Simulation summary

| crystal | space group | case | theory | remark | cell volume per atom [Å3/atom] | experiment |
|---|---|---|---|---|---|---|
| MgCu2SiS4 | Pmn21 | - | SCAN+rVV10 | - | 18 | volume 18.83 Å³/atom (293 K, diffraction) |
| CdGaAlSSe3 | P1 | -1% biaxial strain in the (001) plane | DFT-r2SCAN | - | 25 | - |
| zirconium manganese cobalt germanide ZrMnCoGe | F-43m | - | DFT-HSE06 | - | 13 | - |
| δ-AuSn | P63/mmc | - | DFT-HSE06 | - | 23 | volume 22.35 Å³/atom (diffraction) |
| molybdenum tin antimonide Mo2Sn3Sb | Fmm2 | - | PET-OMat-S (machine-learned potential) | - | 21 | - |
| ZnB2O4 | C2/c | - | DFT-PBEsol | - | 8 | - |
| BaLi2Se2 | I4/mmm | - | DFT-HSE06 | - | 23 | - |
| Ti-Mo-W-Al compound TiMoWAl | P4mm | - | rSCAN | - | 16 | - |
| L12 FePt3 | Pm-3m | uniaxial [110] strain of +3% | DFT-r2SCAN | not the ground state | 15 | unstrained FePt3 (Pm-3m): volume 14.42 Å³/atom (diffraction) |
| lead scandium niobium oxide Pb2ScNbO6 | P4/mmm | - | PBEsol+U | - | 13 | - |
| calcium gallium sulfide Ca2Ga2S5 | P-3m1 | - | rVV10 | - | 23 | - |
| MoGeO2 | R-3m | uniaxial [11-20] strain of -3% | DFT-PBEsol | - | 11 | - |